First-principles data

formula, space group, case, functional, remark, result, measured
Sb2Se2Te, R3m, -, DFT (LDA), -, V/N 27 Å3/atom, volume 28.79 Å³/atom (diffraction)
CrAg3Se4, P-43m, -, DFT (LDA), doubtful, formation energy per atom 0.0 eV atom⁻¹, -
PbCd3Se2S2, C2, -, DFT-PBEsol, -, static relative permittivity 12, -
silver zinc tin sulfide (Ag2ZnSnS4), Pc, +1.5% (001) biaxial strain, DFT-r2SCAN, -, E_strain 2.644 meV per atom; average in-plane stress (σ_xx + σ_yy)/2 (tensile > 0) 1.232 GPa, -
NaCl-type YAs, -, -, WC, -, theoretical E_g 0.0 eV, -
MoNbV4, F-43m, -, DFT-PBEsol, -, ρ_0λ averaged over transport directions 18.71 10⁻¹⁶ Ω m²; Voigt-Reuss-Hill Poisson ratio ν_VRH 0.352; v_L (polycrystal) 6.378 km s⁻¹; polycrystalline shear wave velocity 3.045 km s⁻¹; Debye characteristic temperature from elastic data 420.1 K, -
stannite Cu2ZnGeTe4, -, under uniaxial strain of -1.5% in the [100] direction, PET-MAD-S 1.6 (machine-learned potential), -, E_strain 0.778 meV per atom; uniaxial tensile stress (negative in compression) -0.597 GPa, -
intermetallic Zr2Co2Ni, Immm, -, AM05, -, electronic density of states near the Fermi level (within about 0.2 eV) 1.173 states/eV per atom, -
hafnium titanium selenide (HfTi2Se6), R-3, -, optB88-vdW+SOC, -, electronic density of states near the Fermi level (within about 0.2 eV) 0.269 states/eV per atom, -
barium tin tungsten oxide (BaSnWO6), P312, -, DFT-r2SCAN, -, formation energy per atom -2.4 eV atom⁻¹, -
ZrRuCoSi2, I-4m2, -, DFT-HSE06, without LO-TO splitting, highest phonon wavenumber at q = 0 (without LO–TO splitting) 503 cm^-1, -
AgH4MoNS4, I-4, -, PET-OMAD-S+D3(BJ) (machine-learned potential), without LO-TO splitting, highest phonon wavenumber at q = 0 (without LO–TO splitting) 3210 cm^-1, -
cubic TiC, -, under uniaxial strain of -1% in the [111] direction, DFT-HSE06, -, V/N 10 Å3/atom, unstrained TiC (Fm-3m): volume 10.13 Å³/atom (diffraction)
KScSe2, R-3m, -, PET-OMAD-S (machine-learned potential), -, orientation-averaged phonon thermal conductivity at 300 K 4.124 W/mK; phonon thermal conductivity κ_ph in the plane normal to c at 300 K 4.726 W/mK; c-axis κ_lat at 300 K 2.921 W/mK; direction-averaged lattice contribution to the thermal conductivity at 300 K with every element isotopically pure 4.205 W/mK, -
1T-HfSe2, -, "uniaxial [0001] strain of +1%, laterally clamped", r2SCAN+D3(BJ), -, E_strain 0.202 meV per atom; uniaxial tensile stress (negative in compression) 0.351 GPa, -
cobalt aluminum germanide (Co4Al3Ge), Pmmm, -, HSEsol, doubtful, V/N 11 Å3/atom, -
BSe, R-3m, -, rev-vdW-DF2, -, theoretical E_g 1.8 eV, -
platinum palladium germanide (PtPdGe4), P4/mmm, -, DFT-HSE06, -, formation energy per atom -0.3 eV atom⁻¹, -
lithium strontium arsenide (LiSrAs), P4/nmm, -, DFT-PBEsol, -, CBM effective mass 0.17 m0, -
cadmium indium tin oxide (CdIn2SnO6), R3, under uniaxial strain of +3% in the [1-100] direction, DFT-r2SCAN, -, lowest zone-centre optic mode frequency (negative when imaginary) 102.9 cm^-1; mean clamped-ion dielectric constant 4.504; isotropically averaged refractive index n(λ → ∞) 2.122, -
Ca2GaIO6, R3, -, DFT-HSE06, without LO-TO splitting, highest phonon wavenumber at q = 0 (without LO–TO splitting) 751 cm^-1, -
sodium thallium sulfide (NaTlS), P3m1, -, DFT-r2SCAN, -, V/N 27 Å3/atom, -
Cd3ZnSe3Te, Pm, -0.8% (010) biaxial strain, DFT-r2SCAN, without LO-TO splitting, highest phonon wavenumber at q = 0 (without LO–TO splitting) 211 cm^-1, -
AgSO4, P-1, +3% (010) biaxial strain, DFT-r2SCAN, -, lowest zone-centre optic mode frequency (negative when imaginary) 62.12 cm^-1, -
HfTi3N4, I4/mmm, -, DFT-PBEsol, -, V/N 10 Å3/atom, -
BaSrNi2O6, Fm-3m, -, DFT-PBEsol, doubtful, electronic density of states near the Fermi level (within about 0.4 eV) 1.038 states/eV per atom; electron spin polarization in an energy window around E_F -41.52 %; G_VRH 63.77 GPa; Young's modulus E in the Hill approximation 168.4 GPa; largest normal-mode wavenumber at the simulation cell's Brillouin-zone center 569.4 cm^-1; Voigt-Reuss-Hill Poisson ratio ν_VRH 0.320, -
Ag2GeSe2Te, Cmc21, -, DFT-r2SCAN, -, lowest zone-centre optic mode frequency (negative when imaginary) 23.05 cm^-1; orientation-averaged phonon thermal conductivity at 300 K 0.433 W/mK; direction-averaged lattice contribution to the thermal conductivity at 300 K with every element isotopically pure 0.434 W/mK, -
Sr4SnSi2GeO12, P1, -, MACE-MPA-0 (machine-learned potential), -, Debye characteristic temperature from elastic data 355.4 K, -
vanadium ruthenium boride (VRu3B), Pm-3m, -, MS1, -, electronic density of states near the Fermi level (within about 0.2 eV) 0.458 states/eV per atom, -
LaFBr2, P63/mmc, -, rVV10, -, lowest zone-centre optic mode frequency (negative when imaginary) 20.94 cm^-1, -
intermetallic YZrBi, I4/mmm, -, DFT-PBEsol, -, electronic density of states near the Fermi level (within about 0.2 eV) 0.933 states/eV per atom; G_VRH 38.75 GPa; Young's modulus E in the Hill approximation 100.2 GPa; elastic constant C11 111.6 GPa; elastic constant C12 74.75 GPa; elastic constant C13 49.15 GPa, -
ScSbF6, C2/m, -, DFT-PBEsol, doubtful, CBM effective mass 1.10 m0, -